Calculated properties

Formula	Space group	Case	Theory	Remark	Result	observed
TaCoSi	F-43m	-	r2SCAN	-	average electron effective mass 1.49 m0	-
La2Pt3Hg3	#38	-0.8% (001) biaxial strain	PBEsol	-	computed Eg 0.0 eV	-
ZrTiMo2Si2	#31	at the lattice parameters of HfZrMo2Si2	vdW-DF-cx	-	electronic DOS in a window of about ±0.4 eV centered on the Fermi energy 0.543 states/eV per atom	-
RuAl2	#139	-	AM05	-	volume 14 Å^3/atom	-
Hf2NbSe2Te4	#156	+1.5% (0001) biaxial strain	LDA+SOC	-	computed Eg 0.0 eV	-
YZnGa	#194	-	r2SCAN	-	heat of formation -0.7 eV/atom	-
La3Pt2CuIn3	#189	+3% shear deformation between [0001] and [1-100]	HSE06	-	computed Eg 0.0 eV	-
C4H5NO3	#19	pressurized to 4 GPa	r2SCAN+rVV10	-	harmonic mean of the directional hole effective masses 6.480 m0	-
Mg2Hf2Pt4SbAs3	#5	-2.4% (001) biaxial strain	PBEsol	-	E_strained − E_unstrained 14.51 meV/atom; average in-plane stress (tensile positive) -5.191 GPa	-
CoRh3Bi4S4	R3	-	WC	doubtful: it includes the strain energy of another functional's geometry	heat of formation -0.4 eV/atom	-
SrCa3Ir2Ag2N2	#51	-	OFR2	-	electronic DOS in a window of about ±0.4 eV centered on the Fermi energy 0.382 states/eV per atom	-
V3Co7	C2/m	+1% biaxial strain in the (100) plane	r2SCAN	-	d_max from V to its first coordination shell 2.738 Å; out-of-plane strain normal to (100) -0.746 %	-
WMo2S2Se4	#8	-2.4% (001) biaxial strain	r2SCAN+D3(BJ)	-	computed lowest direct bandgap 1.387 eV	-
Mg2Lu2O5	#194	-	PBEsol	-	lowest ω_opt(Γ) (< 0 if imaginary) 32.98 cm^-1; direction-averaged optical dielectric constant 3.729; energy at which optical absorption first reaches 10 per micrometre 4.445 eV; optical reflectivity at a wavelength of 589 nm 11.88 %; real part of the complex refractive index at 589 nm 2.052; extinction coefficient κ (λ = 589 nm) 0.000	-
SrPb2SnTe3S	#6	uniaxially strained by -1% along [100]	HSE06	-	volume 33 Å^3/atom	-
CrFe3Te4	#215	-	PBEsol	-	computed Eg 0.0 eV	-
PtIrNi	#156	-	HSE06	-	magnetization M 0.8 Bohr magnetons per atom	-
caesium hexafluoroplatinate(IV)	#164	-	GW (G₀W₀@PBE)	-	computed Eg 6.4 eV	-
titanium(III) oxyfluoride	#92	-	PBEsol	-	magnetization M 0.3 Bohr magnetons per atom	-
C5H6N2O5	P-1	+1.2% biaxial strain in the (001) plane	r2SCAN+D3(BJ)	-	volume 9 Å^3/atom	unstrained C5H6N2O5 (P-1): volume = 9.51 Å³/atom (298 K, diffraction)
HgGaSbTe	#160	-	SG4	-	second-order elastic constant C44 18.82 GPa; VRH Poisson's ratio 0.306; longitudinal wave velocity of the polycrystalline aggregate 3.266 km s⁻¹; aggregate shear-wave velocity VS 1.726 km s⁻¹; Debye temperature from elastic wave velocities 182.4 K	-
MnRuBr6	#12	-2.4% (010) biaxial strain, out-of-plane dimension fixed	LDA	-	electronic DOS in a window of about ±0.2 eV centered on the Fermi energy 0.865 states/eV per atom; spin polarisation of the electronic states near the Fermi level -5.67 %; maximum local spin moment 4.012 Bohr magnetons	-
FePtNiCu	#119	-	PBEsol+DMFT	-	long-time d-shell moment in the paramagnet (maximum over sites) 2.625 Bohr magnetons; maximum short-time (τ = 0) d-shell moment 2.819 Bohr magnetons	-
BeMn3Te4	#115	-	SevenNet-0 (machine-learned potential)	not the ground state	volume 30 Å^3/atom	-